cubic F6 Hg2 Ni2 O1 (Fd-3m, No. 227), (110)-oriented surface
functional: r2SCAN+rVV10
remark: from the mean of two faces 0.3 eV apart; about 0.7 eV more on a face of like energy
semilocal electron affinity: 5.56 eV
semilocal ionisation energy: 5.95 eV

CdZn3O4 (Pmn21), (100) surface
functional: r²SCAN
surface energy: 1.08 J/m²

cubic Fe1 Mn2 Si1 (F-43m, No. 216), (110)-oriented surface
functional: r²SCAN
work function: 4.74 eV

orthorhombic C2 Zr3 (Fddd, No. 70)
functional: r²SCAN
energy of formation: -0.89 eV per atom

La2Cu2Ga (Immm), (010) surface
functional: r²SCAN
work function: 3.54 eV

low cristobalite (silica)
functional: DD-r2SCANH
computed band gap: 10.51 eV
expt.: SiO2 (phase not stated): band gap 9.0 eV (300 K)

tetragonal Ce2 S1 Se1 (P4/mmm, No. 123), (001)-oriented surface
functional: r²SCAN
surface energy: 0.60 J/m²

tetragonal Cr1 Mn6 N2 Sn1 (P4/mmm, No. 123)
functional: r²SCAN
largest atomic moment: 4.02 μB
magnetisation: 0.40 T
size of the spin polarisation at Fermi level: 7 %

cubic Ge15 Nb1 O48 Sr16 (Fm-3m, No. 225)
functional: HSE06
net moment: 0.00 μB per atom

Sc12Ni5Al (Immm)
functional: r²SCAN
net moment: 0.00 μB per atom

tetragonal BaCrO4 (barium chromate) (I4_1/a, No. 88), (101)-oriented surface, no spin
functional: r²SCAN
remark: perhaps lowered by a distortion
surface energy: 0.46 J/m²

tetragonal Ge6 La1 Ru4 (I-42m, No. 121)
functional: r²SCAN
density: 8.32 g/cm³
energy above competing phases: 57 meV/atom
cohesive energy: 5.20 eV/atom
states at Fermi level: 0.47 per eV per atom

Fe2Ge3O8 (P43212)
functional: r2SCAN+U
energy of formation: -1.77 eV per atom

Ag16Cd7VSi8O32 (P1)
functional: r²SCAN
energy of formation: -1.51 eV per atom

hexagonal Ag2 Al3 Ca1 (P6/mmm, No. 191)
functional: RPA on RPBE's orbitals, for r2SCAN's lowest face
surface energy by the RPA: 1.11 J/m²

orthorhombic C4 Mg1 Sc3 (Immm, No. 71)
functional: r²SCAN
shear modulus: 51 GPa
Young's modulus: 130 GPa

double perovskite Ca2ZnWO6, (010)-oriented surface
functional: r²SCAN
ionization potential: 6.62 eV

tetragonal Ga1 Sn2 Ta5 (I4/mcm, No. 140), (001)-oriented surface
functional: r²SCAN
work function: 3.94 eV

trigonal Hf6 N2 O1 (P-31m, No. 162)
functional: r2SCAN+rVV10
net moment: 0.00 μB per atom

KAu2Bi4 (P42/mnm), (210) surface
functional: r2SCAN+rVV10
surface energy: 0.50 J/m²

trigonal Au1 I1 La1 (P-3m1, No. 164)
functional: r2SCAN+rVV10
density: 7.45 g/cm³
energy above competing phases: 53 meV/atom
cohesive energy: 4.38 eV/atom
states at Fermi level: 0.25 per eV per atom

monoclinic Ga1 In1 Te3 (Cc, No. 9)
functional: r2SCAN+rVV10
density: 5.59 g/cm³
energy above competing phases: 3 meV/atom
cohesive energy: 3.01 eV/atom

cubic Sn3 Zr1 (Pm-3m, No. 221)
functional: r2SCAN+rVV10
computed band gap: 0.00 eV

Ag2HgGeTeSe3 (Cm), interstitial Li
functional: a hydrogen-like model (on r2SCAN+rVV10's band mass)
remark: a hydrogen-like estimate
defect's donor level, below the conduction-band bottom: 0.01 eV
defect's deepest level, from the nearer band edge: 0.01 eV

PaSc3Ru3 (I4mm)
functional: r²SCAN
density: 8.39 g/cm³
energy above competing phases: 114 meV/atom
cohesive energy: 5.84 eV/atom
states at Fermi level: 0.61 per eV per atom

vulcanite copper monotelluride (Pmmn, No. 59)
functional: r2SCAN+rVV10
volume: 22.7 Å³ per atom
expt.: volume 21.37 Å³/atom (diffraction)

YbPtSb (F-43m)
functional: r2SCAN+rVV10
density: 11.65 g/cm³
energy above competing phases: 21 meV/atom
cohesive energy: 4.86 eV/atom

cubic Ce4 Te3 (I-43d, No. 220)
functional: r2SCAN+rVV10
energy of formation: -1.42 eV per atom

orthorhombic Ge4 Se3 Te1 (Pmn2_1, No. 31), arsenic at the selenium position
functional: a hydrogen-like model (on r2SCAN+rVV10's band mass)
remark: a hydrogen-like estimate
defect's acceptor level, above the valence-band top: 0.00 eV
defect's deepest level, from the nearer band edge: 0.00 eV

orthorhombic Al1 Hf1 Mo1 (Imma, No. 74), (100)-oriented surface
functional: r²SCAN
surface energy: 2.35 J/m²

Mg3PdCu (Cmcm)
functional: r2SCAN+rVV10
net moment: 0.00 μB per atom

Ru5In2Ga9 (I4/mmm)
functional: r²SCAN
energy of formation: -0.18 eV per atom